{"compound": "CaCu5-type Co5Y", "system": "+2% strain along [11-20], no Poisson relaxation", "method": "AM05", "density of states within about 0.2 eV of the Fermi energy [states/eV per atom]": 1.613, "spin polarization near the Fermi level [%]": -75.71, "largest single-site spin moment (m_max) [μ_B]": 1.443, "lab value": "unstrained Co5Y (P6/mmm): ordered moment 1.48 μB (for Co, 290 K, neutron powder diffraction)"}
{"compound": "CoCuNiZr", "space_group": "Pmmm", "system": "lattice parameters set to TiCoNiCu values", "method": "PBEsol+SOC", "density of states within about 0.2 eV of the Fermi energy [states/eV per atom]": 0.193, "largest single-site spin moment (m_max) [μ_B]": 0.000}
{"compound": "Se3Ta2", "space_group": "P2_1/m", "system": "uniaxial strain ∥ [100]: +0.5%", "method": "AM05", "density of states within about 0.2 eV of the Fermi energy [states/eV per atom]": 0.429}
{"compound": "Hf2MnFeIr2Al2", "space_group": "P-4m2", "method": "LDA", "density of states within about 0.2 eV of the Fermi energy [states/eV per atom]": 0.691, "spin polarization near the Fermi level [%]": -74.01, "largest single-site spin moment (m_max) [μ_B]": 0.812}
{"compound": "Cu9Ni", "space_group": "Cm", "system": "uniaxial strain ∥ [001]: -2%", "method": "GGA-PBEsol", "density of states within about 0.2 eV of the Fermi energy [states/eV per atom]": 0.377, "E(ε) − E(0) [meV/atom]": 1.936, "applied uniaxial stress (σ > 0 for tension) [GPa]": -2.603}
{"compound": "BiGaTe3", "space_group": "R3m", "method": "LAK", "density of states within about 0.2 eV of the Fermi energy [states/eV per atom]": 0.582}
{"compound": "Ag6Cu", "space_group": "R-3", "method": "GGA-PBEsol", "density of states within about 0.2 eV of the Fermi energy [states/eV per atom]": 0.265, "G_VRH [GPa]": 30.62, "aggregate Young's modulus Y (VRH) [GPa]": 84.85, "elastic modulus C11 [GPa]": 178.0, "elastic modulus C12 [GPa]": 101.8, "elastic modulus C13 [GPa]": 89.46}
{"compound": "CaCdAl4Ge2", "space_group": "R-3m", "method": "r²SCAN", "density of states within about 0.2 eV of the Fermi energy [states/eV per atom]": 0.184}
{"compound": "GeOs2PY", "space_group": "I4mm", "method": "HSE06", "density of states within about 0.2 eV of the Fermi energy [states/eV per atom]": 0.283}
{"compound": "MoNbW5", "space_group": "Fmm2", "system": "+1.5% biaxial strain parallel to (001)", "method": "HSE03", "density of states within about 0.2 eV of the Fermi energy [states/eV per atom]": 0.357}
{"compound": "lanthanum orthoferrite", "space_group": "P4/mbm", "method": "TM", "density of states within about 0.2 eV of the Fermi energy [states/eV per atom]": 0.546, "spin polarization near the Fermi level [%]": -60.87, "largest single-site spin moment (m_max) [μ_B]": 2.639, "lab value": "LaFeO3 (orthorhombic perovskite, Pnma): ordered moment 3.9 μB (for Fe)"}
{"compound": "AlAuB4", "space_group": "P6/mmm", "system": "at a pressure of 6 GPa", "method": "GGA-PBEsol", "density of states within about 0.2 eV of the Fermi energy [states/eV per atom]": 0.129}
{"compound": "Bi2GeLa", "space_group": "P4/mmm", "method": "r2SCAN+rVV10", "remark": "doubtful", "density of states within about 0.2 eV of the Fermi energy [states/eV per atom]": 0.610, "mean Fermi velocity ⟨vF⟩ [10⁵ m/s]": 7.062}
{"compound": "Co3FePt", "space_group": "P2_1/m", "system": "at a pressure of 4 GPa", "method": "r²SCAN", "density of states within about 0.2 eV of the Fermi energy [states/eV per atom]": 0.720, "spin polarization near the Fermi level [%]": -57.99, "largest single-site spin moment (m_max) [μ_B]": 3.078}
{"compound": "GaLaO6Pt", "space_group": "P312", "method": "rev-vdW-DF2", "density of states within about 0.2 eV of the Fermi energy [states/eV per atom]": 0.888}
{"compound": "AgPt4Sb3Sr2", "space_group": "P-4m2", "method": "WC", "remark": "doubtful", "density of states within about 0.2 eV of the Fermi energy [states/eV per atom]": 0.387}
{"compound": "CrNi3", "space_group": "Pmmn", "method": "r²SCAN", "density of states within about 0.2 eV of the Fermi energy [states/eV per atom]": 1.091, "spin polarization near the Fermi level [%]": 52.58, "largest single-site spin moment (m_max) [μ_B]": 1.859}
{"compound": "gallium(II) selenide", "space_group": "Fm-3m", "method": "LDA", "density of states within about 0.2 eV of the Fermi energy [states/eV per atom]": 0.389, "mean Fermi velocity ⟨vF⟩ [10⁵ m/s]": 10.45}
{"compound": "Au3BaSi", "space_group": "P4/nmm", "method": "r2SCAN+rVV10", "density of states within about 0.2 eV of the Fermi energy [states/eV per atom]": 0.480}
{"compound": "CN4Nb5", "space_group": "R-3m", "method": "GGA-PBEsol", "remark": "doubtful", "density of states within about 0.2 eV of the Fermi energy [states/eV per atom]": 0.480}
{"compound": "V4W", "space_group": "R-3m", "method": "GGA-PBEsol", "density of states within about 0.2 eV of the Fermi energy [states/eV per atom]": 1.394}
{"compound": "C3NV6", "space_group": "R3", "method": "GGA-PBEsol", "density of states within about 0.2 eV of the Fermi energy [states/eV per atom]": 0.665}
{"compound": "trinickel aluminide", "space_group": "Cmmm", "method": "HSE03", "density of states within about 0.2 eV of the Fermi energy [states/eV per atom]": 0.484}
{"compound": "LaIrCoO6", "space_group": "P312", "system": "at 2 GPa", "method": "r²SCAN", "density of states within about 0.2 eV of the Fermi energy [states/eV per atom]": 0.155, "spin polarization near the Fermi level [%]": -8.67, "largest single-site spin moment (m_max) [μ_B]": 1.358}